Calculated properties

We ran MS0 on MgAu2SiS2Se2 (C2) and found that its formation energy is -0.51 eV/atom.

We ran PET-OMAD-S (machine-learned potential) on TaVPt₈ (Cmmm) and found that its formation energy is -0.35 eV/atom.

When RbLiWO4 (P63) is calculated with TM (remark: doubtful), the hole mass (harmonic mean over directions) is 4.853 m_e.

When Bi₆O₈Se (R-3) is calculated with GW (G0W0@HSE06), the theoretical smallest direct gap is 3.324 eV and the median energy of the optical transitions is 6.204 eV.

When Pd₃S (Cmcm) (biaxially strained by -1% in the (010) plane) is calculated with DFT-r2SCAN, the volume is 15.6 Å³/atom.

We ran r2SCAN+D3(BJ) on C₄H₄GaI₃N₂ (P-1) (at 6 GPa) and found that its lattice constant a is 6.567 Å, its lattice constant b is 8.626 Å, its lattice constant c is 8.591 Å, its density is 4.209 g/cm³, its mean distance to the nearest neighbour is 1.479 Å and its shortest distance from N to its first shell of neighbours is 1.326 Å. Experiment gives C4H4GaI3N2 (P-1) a = 7.149, b = 9.399, c = 9.517 Å (single crystal, 123 K, single-crystal X-ray diffraction, on the paper's own axes).

We ran DFT-PBEsol on TaTiNbMo₃ (P2₁/m) and found that its density of states within about 0.4 eV of the Fermi level is 0.940 states/eV per atom and its energy relative to the P2/m order is -3.235 meV/atom.

When BaHfN₂O₈ (P-3m1) is calculated with DD-RSH-CAM, the theoretical smallest direct gap is 7.130 eV and the median energy of the optical transitions is 14.46 eV.

When SiSe2 (C2221) is calculated with HSE06+D3(BJ) (remark: doubtful: it includes the strain energy of another functional's geometry), the formation energy is -0.31 eV/atom. In the lab, SiSe2 (Ibam) shows a formation enthalpy of -180 kJ/mol, or -0.61 eV/atom (298 K, thermochemical tables).

When NbCo₅PtAl (Amm2) is calculated with DFT-PBEsol, the volume is 12.0 Å³/atom.

We ran mBJ on rhodochrosite (manganese carbonate) (R-3c) and found that its largest spin moment on one atom is 4.600 μB. As measured, it has an ordered moment of 5 μB (calcite, for Mn).

We ran DFT-PBEsol on Sr3MoO6 (P21/c) (+1% biaxial strain in the (100) plane) (remark: doubtful) and found that its hole mass (harmonic mean over directions) is 4.019 m_e.

We ran DFT-PBEsol on Pb₂Ge₃C (Cm) (at 8 GPa) and found that its volume is 21.4 Å³/atom.

When NaTaF3 (Imma) is calculated with DFT-PBEsol, the lowest optical phonon at the zone centre (negative if imaginary) is -236.9 cm⁻¹.

When ZrNi₆Zn (P-6m2) is calculated with SevenNet-l3i5 (machine-learned potential), the bulk modulus is 185 GPa.

We ran SCAN on Al4B3P3As4 (R3m) (+1.5% uniaxial strain along [0001]) and found that its mean electron effective mass is 0.32 m_e.

We ran DFT-PBEsol on Cr₄FeCoAl₆ (Amm2) (remark: not the ground state) and found that its net magnetic moment is 0.93 μB/atom.

When LaScRh₂Te₂ (P-4m2) is calculated with RPA@r2SCAN, the formation energy is -1.11 eV/atom.

When Na₂SnBr₄ (Cmmm) is calculated with SCAN+rVV10, the formation energy is -1.50 eV/atom.

We ran DFT-PBEsol on FeCl₂F₆ (R-3) (at 4.5 GPa) and found that its theoretical band gap is 0.00 eV.

When Mn₄Pd₈MgZnBi₂ (C2/m) is calculated with DFT-PBEsol, the density is 10.34 g/cm³, the mean distance to the nearest neighbour is 2.627 Å, the lattice constant a is 15.18 Å, the lattice constant b is 4.398 Å, the lattice constant c is 7.692 Å and the β of the conventional cell is 98.98 °.

We ran DFT-r2SCAN on BeSnPAs (I2₁2₁2₁) (remark: doubtful: it includes the strain energy of another functional's geometry) and found that its formation energy is -0.27 eV/atom.

When LaYTa₂O₈ (C2) (biaxially strained by -1% in the (001) plane) is calculated with MACE-MPA-0 (machine-learned potential), the energy relative to the unstrained cell is 1.622 meV/atom and the mean in-plane stress, positive in tension is -2.016 GPa.

When Zr₆SiAs₂ (P-62m) is calculated with PET-OMAD-S (machine-learned potential), the formation energy is -0.95 eV/atom.

We ran DFT-r2SCAN on Sc₂MnCuGa₄ (Amm2) and found that its density of states within about 0.2 eV of the Fermi level is 0.469 states/eV per atom, its spin polarisation near the Fermi level is -47.24 % and its largest spin moment on one atom is 3.087 μB.

We ran DFT-r2SCAN on NiAgSn₆ (P3) and found that its volume is 24.3 Å³/atom.

We ran MS-B86bl on Ca₅PdAg₄ (P4/mmm) (uniaxially strained by +1% along [100], zero transverse strain) and found that its density of states within about 0.2 eV of the Fermi level is 0.571 states/eV per atom.

We ran MGGAC on Ni₂TeSe₃ (C2/m) and found that its density of states within about 0.4 eV of the Fermi level is 0.436 states/eV per atom.

When cubic strontium ferrate(IV) (biaxially strained by +2% in the (001) plane) is calculated with HLE17, the theoretical band gap is 0.00 eV. Measurements on SrFeO3 (Pm-3m) find a band gap of 0.0 eV (film, ellipsometry).

When Hf₂TaRu (P4/mmm) is calculated with RPA@PBEsol (remark: doubtful: it includes the strain energy of another functional's geometry), the formation energy is -0.31 eV/atom.

When CoAgAl (P3m1) is calculated with DFT-PBEsol, the lattice constant a is 2.755 Å, the lattice constant c is 12.94 Å, the density is 7.567 g/cm³ and the mean distance to the nearest neighbour is 2.582 Å.

When RhCoCdAl (F-43m) is calculated with DFT-r2SCAN (remark: doubtful: the cells may be in different spin or electronic states, so their differences needn't come from the stated change), the density of states within about 0.2 eV of the Fermi level is 0.457 states/eV per atom, the mean Fermi velocity is 4.895 10⁵ m/s, the shear modulus (Hill average) is 66.95 GPa, the Young's modulus (Hill average) is 178.3 GPa, the elastic constant C11 is 245.4 GPa and the elastic constant C12 is 141.6 GPa.